{"compound": "orthorhombic tridymite (silicon(IV) oxide)", "space_group": "C2221, No. 20", "expt.": "a = 5.034, b = 8.755, c = 8.212 Å (diffraction, on the paper's own axes), density = 2.26 g/cm³ (α-tridymite, natural mineral)", "method": "GGA-PBE", "a-axis lattice constant [Å]": 5.042, "unit-cell parameter b [Å]": 8.898, "c-axis lattice parameter [Å]": 8.397, "theoretical density [g/cm3]": 2.119, "nearest-neighbor distance averaged over all atoms [Å]": 1.620, "shortest Si–neighbor distance in the first coordination shell [Å]": 1.616}
{"compound": "ordered Cs0.5K0.5F", "space_group": "P4/mmm, No. 123", "system": "in the unit cell of CsRbF2", "method": "GGA-PBE", "calculated minimum direct band gap [eV]": 4.957}
{"compound": "Na5NiSO2", "space_group": "P4/mmm", "system": "+1% biaxial strain in the (100) plane", "expt.": "unstrained Na5NiSO2 (P4/mmm): a = 4.582, c = 8.141 Å (diffraction)", "method": "GGA-PBEsol", "c-axis lattice parameter [Å]": 8.073, "theoretical density [g/cm3]": 2.343, "nearest-neighbor distance averaged over all atoms [Å]": 2.197, "shortest S–neighbor distance in the first coordination shell [Å]": 3.022, "maximum distance from S to its first-shell neighbors [Å]": 3.230, "out-of-plane strain ε⊥ for the (100) orientation [%]": -0.424}
{"compound": "ordered Hf0.75Ti0.25O2", "space_group": "P-43m, No. 215", "method": "MS2", "CBM effective mass [m₀]": 2.19}
{"compound": "Al4TeSeS2", "space_group": "P3m1", "system": "-1.5% uniaxial strain along [1-100]", "method": "PBE+D3(BJ)", "a-axis lattice constant [Å]": 3.686, "c-axis lattice parameter [Å]": 16.19, "theoretical density [g/cm3]": 3.269, "nearest-neighbor distance averaged over all atoms [Å]": 2.429, "shortest S–neighbor distance in the first coordination shell [Å]": 2.350, "maximum distance from S to its first-shell neighbors [Å]": 2.364}
{"compound": "TiHfSi", "space_group": "P63/mmc", "system": "+1.2% biaxial strain in the (0001) plane", "method": "GGA-PBE", "remark": "doubtful", "density of states N(E) averaged over approximately EF ± 0.2 eV [states/eV per atom]": 0.365}
{"compound": "magnesium zirconium trioxide", "space_group": "P4mm, No. 99", "method": "DFT-LDA", "remark": "doubtful: it relaxed to a cell whose proportions differ from the given one's by over 8%", "reciprocal of the direction-averaged inverse hole effective mass [m₀]": 1.940}
{"compound": "Heusler FeCo2Si", "method": "GGA-PBE", "remark": "doubtful", "density of states N(E) averaged over approximately EF ± 0.2 eV [states/eV per atom]": 0.783, "spin polarization near EF [%]": -52.65}
{"compound": "ordered Cd0.5Zn0.5S", "space_group": "P3m1, No. 156", "system": "-0.75% uniaxial deformation along [1-100]", "method": "GGA-PBE", "remark": "without LO-TO splitting", "highest phonon wavenumber at q = 0 (without LO–TO splitting) [1/cm]": 310}
{"compound": "MgZnHf2O6 (magnesium zinc hafnium oxide)", "space_group": "R3, No. 146", "system": "in the unit cell of MgZnGe2O6", "method": "GGA-PBEsol", "polycrystalline shear modulus in the Voigt-Reuss-Hill approximation [GPa]": 68.07, "aggregate Young's modulus Y (VRH) [GPa]": 189.8, "elastic stiffness c11 [GPa]": 418.9, "elastic stiffness c12 [GPa]": 317.5, "elastic stiffness c13 [GPa]": 228.1}
{"compound": "cubic perovskite PbSnO3", "space_group": "Pm-3m", "expt.": "PbSnO3 (Fd-3m): band gap = 2.8 eV (powder, UV-vis diffuse reflectance)", "method": "GW (G₀W₀@PBE)", "calculated minimum direct band gap [eV]": 3.282}
{"compound": "Mn2Pt3Si2 (manganese platinum silicide)", "space_group": "Pbam, No. 55", "method": "GGA-PBE", "magnetic moment [μB per atom]": 1.14}
{"compound": "BaPd2Sb2 (barium palladium antimonide)", "space_group": "P4/mmm, No. 123", "method": "r2SCAN meta-GGA", "density of states N(E) averaged over approximately EF ± 0.2 eV [states/eV per atom]": 0.366}
{"compound": "D03 Fe3Ga", "method": "r2SCAN meta-GGA", "magnetic moment [μB per atom]": 1.91}
{"compound": "InGa3AlSb5 (indium gallium aluminum antimonide)", "space_group": "Imm2, No. 44", "system": "+2.4% biaxial strain parallel to (001), zero out-of-plane strain", "method": "r2SCAN meta-GGA", "calculated energy gap [eV]": 0.00}
{"compound": "CdV3O7 (cadmium vanadium oxide)", "space_group": "R-3, No. 148", "method": "PBE+U", "average volume per atom [Å3/atom]": 13.2}